Calculated properties

With optB86b-vdW, we obtain for 2H-NbS2 an average volume per atom of 18.9 Å^3/atom.
With DFT-PBE, we obtain for KAgS (Pnma) a net magnetization of 0.00 Bohr magnetons per atom.
With DFT-PBE, we obtain for CrCl3 (Pm-3m) a net magnetization of 0.00 Bohr magnetons per atom. In the lab, CrCl3 (rhombohedral low-temperature phase, R-3) shows a saturation moment per atom of 0.75 μB (in a saturating field, 2 K, magnetization).
Calculations on Gd4N3Br3 (C2/m) with r2SCAN+rVV10 yield a highest magnetic moment on any atom of 6.94 μ_B, a μ_0M_s of 1.50 T and a magnetic energy difference ΔE = E_other − EFM (lowest-energy other order) of 0.0 meV per magnetic atom.
Calculations on betaII-Li2FeSiO4 with r2SCAN+U yield a net magnetization of 0.00 Bohr magnetons per atom.
Calculations on Pd3Tl (Pm-3m) with DFT (r2SCAN) yield a theoretical density of 13.12 g/cm3, an energy relative to competing phases of 35 meV/atom, an energy of cohesion of 3.81 eV per atom and a total density of states (TDOS) at EF of 0.86 per eV per atom.
Calculations on TlCuSe2 (I-42d) with DFT (r2SCAN) yield a ΔEf of -0.30 eV per atom. Measurements on it find a formation enthalpy of -98 kJ/mol, or -0.254 eV per atom (at 298 K, by electromotive force measurements).
With DFT (r2SCAN), we obtain for CaBi2S4 (R-3m) an average volume per atom of 26.2 Å^3/atom.
Calculations on Li2Mn5Ga5 (P4/mmm) with DFT (r2SCAN) yield an average volume per atom of 14.4 Å^3/atom.
Calculations on Be(BF4)F (P2_12_12_1) with DFT (r2SCAN) yield a calculated minimum direct energy gap of 9.34 eV.
Calculations on MnFe2Co3 (P-62m) with DFT (r2SCAN) yield a net magnetization of 0.96 Bohr magnetons per atom.
Calculations on alpha-AgSbS2 (C2/c) with r2SCAN+rVV10 yield a theoretical density of 5.25 g/cm3, an energy relative to competing phases of -4 meV/atom and an energy of cohesion of 3.29 eV per atom. In experiments on it, the density is 5.36 g/cm³ (miargyrite).
Calculations on Cu3MoO6 (P1) (compare: mixture) with DFT-PBEsol yield a PBEsol band gap of 0.00 eV.
Calculations on PrAl3C3 (P6_3/mmc) with r2SCAN+rVV10 (remark: 4f levels left out) yield a calculated energy band gap of 0.00 eV.
With r2SCAN+U+rVV10, we obtain for Cr2OF5 (C2) (remark: the magnetic order is undecided) a highest magnetic moment on any atom of 2.11 μ_B, a μ_0M_s of 0.66 T and a magnetic energy difference ΔE = E_other − EFM (lowest-energy other order) of -2 meV per magnetic atom.
Calculations on delafossite LuAgO2 with DFT (r2SCAN) yield a net magnetization of 0.00 Bohr magnetons per atom.
With r2SCAN+U+rVV10, we obtain for LaNiO2 (P4/mmm) a theoretical density of 7.27 g/cm3, an energy relative to competing phases of 222 meV/atom and a total density of states (TDOS) at EF of 0.11 per eV per atom.
Calculations on Hf4CoP (P321) with DFT (r2SCAN) yield a theoretical density of 12.39 g/cm3, an energy relative to competing phases of 163 meV/atom, an energy of cohesion of 6.14 eV per atom and a total density of states (TDOS) at EF of 0.74 per eV per atom.
Calculations on arsenopyrite-type RuAsS with DFT (r2SCAN) yield a ΔEf of -0.59 eV per atom.
Calculations on orthorhombic BiCrO3 (transition: Néel) with r2SCAN fit to orders, Monte Carlo yield a Néel temperature from energy mapping of 110 K. In experiments on BiCrO3 (monoclinic C2/c), the Néel temperature is 109 K.
Calculations on CrSiO3 (Pmma) with r2SCAN+U yield an average volume per atom of 12.4 Å^3/atom.
Calculations on AuBe2 (Fd-3m) with the RPA on formation and cohesion (on PBEsol's orbitals) yield a RPA cohesive energy of 3.33 eV per atom and a compound formation energy from RPA total energies of -0.13 eV per atom.
Calculations on MoTcFeB2 (Cmmm) with DFT (r2SCAN) yield a calculated energy band gap of 0.00 eV.
Calculations on VF3 (Pm-3m) with DFT (r2SCAN) yield an average volume per atom of 14.2 Å^3/atom. In the lab, VF3 (R-3c) shows a volume of 12.95 Å³/atom (diffraction).
Calculations on Y2Mn3Co14 (R-3m) with DFT (r2SCAN) yield an average volume per atom of 13.1 Å^3/atom.
Calculations on LaSb2 (Cmce) with DFT (r2SCAN) yield an average volume per atom of 31.2 Å^3/atom.
With r2SCAN+U, we obtain for NiScAsO6 (P312) (element: Li) an average voltage V_ave on Li uptake of 3.08 V and a theoretical specific capacity for lithium insertion of 95 mAh/g.
With DFT (r2SCAN), we obtain for LuCuGe (P6_3mc) a net magnetization of 0.00 Bohr magnetons per atom.
Calculations on ordered LiIn0.5Al0.5Te2 (I-4) with HSEsol yield an average volume per atom of 30.6 Å^3/atom.
Calculations on MnFe2Sn2O7(OH)3 (Pmn21) with r2SCAN+U yield a ΔEf of -1.64 eV per atom.
With r2SCAN+U, we obtain for CrNbF6 (P4/mmm) a theoretical density of 3.37 g/cm3, an energy relative to competing phases of 115 meV/atom and a total density of states (TDOS) at EF of 0.34 per eV per atom.
With r2SCAN+U, we obtain for CrWO4F2 (P1) a K0 of 43 GPa.